Calculated properties

N4 Si2 Zr1 (space group #6) by GGA-PBE (remark: doubtful) => directionally averaged hole effective mass (harmonic mean) 1.583 m_0
Ir2NiGe2Si (space group P3m1), on the lattice of Co2NiGe2Si by GGA-PBEsol => N(E) within ~0.2 eV of EF 0.246 states/eV per atom
ordered Cd₀.₅Zn₀.₅O (space group #156), (0001) biaxial strain, ε = +0.75% by PET-OMat-S (machine-learned potential) => E_strain 0.745 meV/atom, mean in-plane stress σ∥ (positive = tensile) 1.068 GPa
FeNbS4 (space group P-6m2), +4.5% biaxial strain in the (0001) plane, other dimensions held by rev-vdW-DF2 => N(E) within ~0.2 eV of EF 0.792 states/eV per atom, near-EF spin polarization -22.72 %, highest spin magnetic moment among all atomic sites 1.730 Bohr magnetons, E_strain 39.39 meV/atom, mean in-plane stress σ∥ (positive = tensile) 7.409 GPa
HfVS4, sheet by GGA-PBEsol => unit-cell parameter a 3.401 angstrom, b 5.905 angstrom, average nearest-neighbour interatomic distance 2.407 angstrom, distance between the outermost atomic planes 2.970 angstrom
Ga2 In1 N3 (space group #8), +3% biaxial strain parallel to (001), zero out-of-plane strain by GFN1-xTB (tight binding) => E_strain 15.91 meV/atom, mean in-plane stress σ∥ (positive = tensile) 5.549 GPa
Fe4 O5 (space group #63) by GGA-PBEsol => unit-cell parameter a 2.805 angstrom, b 9.555 angstrom, lattice constant c 12.47 angstrom, volumetric mass density 6.029 g/cm³, average nearest-neighbour interatomic distance 1.949 angstrom; vs lab value: a = 2.891, b = 9.802, c = 12.58 Å (orthorhombic, N=3 member, X-ray diffraction, on the paper's own axes)
Rb2FeSi2O6 (space group C2221) by PBE+U => magnetic moment per atom 0.36 Bohr magnetons per atom
Sr2TiTaO6 (space group P4/mmm) by GGA-PBE => N(E) within ~0.2 eV of EF 0.205 states/eV per atom
tin dioxide (SnO₂) (space group #180) by WC => theoretical energy gap 1.97 eV; vs lab value: SnO2 (phase not stated): band gap 3.6 eV (macroscopic bulk)
GeZrCSn (space group R3m) by optB86b-vdW (remark: doubtful: it includes the strain energy of another functional's geometry) => E_f 0.17 eV per atom
Hf2 O8 Ta1 V1 (space group #35) by GGA-PBEsol => magnetic moment per atom 0.17 Bohr magnetons per atom